Simulation summary

crystal  symmetry  system  theory  remark  result  measured
ZrTiS4  P-3m1  +3% biaxial strain parallel to (0001)  LDA  -  energy difference ΔE with respect to the unstrained lattice 16.90 meV atom⁻¹; average in-plane stress (σxx + σyy)/2 (tensile > 0) 4.583 GPa  -
Ga2AlAs3  P3m1  uniaxial strain ∥ [11-20]: +2%  GW (G0W0@PBE)  -  calculated Eg^dir 1.009 eV  -
InGa2N2As  Imm2  -  GGA-PBEsol  -  average DOS within approximately ±0.2 eV of the Fermi level 0.158 states/eV per atom  -
Cd4SSe2Te  Cm  -3% [010] uniaxial strain, lateral dimensions fixed  Stillinger-Weber (force field)  -  energy difference ΔE with respect to the unstrained lattice 7.336 meV atom⁻¹; uniaxial stress (+ tensile, − compressive) -2.866 GPa  -
ZrPt3Se8  P2/m  -  PBE+D3(BJ)  -  atomic volume 21.4 Å³/atom  -
HfVCSi  R3m  -  SevenNet-l3i5 (machine-learned potential)  doubtful: it relaxed to a cell whose proportions differ from the given one's by over 8%; without LO-TO splitting  highest phonon wavenumber at q = 0 (without LO–TO splitting) 621 cm^-1  -
Co4SnSb12  Im-3  -  GGA-PBE  -  formation energy -0.12 eV per atom  -
TbCo2Ge  Pnma  -  GGA-PBE  -  atomic volume 15.9 Å³/atom  -
CuPt-ordered GaAlAs2  -  -4.5% [0001] uniaxial strain, lateral dimensions fixed  MACE-MPA-0 (machine-learned potential)  -  energy difference ΔE with respect to the unstrained lattice 21.49 meV atom⁻¹; uniaxial stress (+ tensile, − compressive) -6.638 GPa  -
HfTi  Cm  -  r²SCAN  -  average DOS within approximately ±0.2 eV of the Fermi level 0.878 states/eV per atom  -
LaIn2N3  P-3m1  ordering with P3m1 symmetry, 17% of pairs unlike  r²SCAN+SOC  -  total energy with respect to the P-3m1 configuration with 33% unlike-atom pairs 31.18 meV atom⁻¹  -
MnRuAs  P-62m  -  GGA-PBEsol  -  atomic volume 14.2 Å³/atom  volume = 14.76 Å³/atom (diffraction)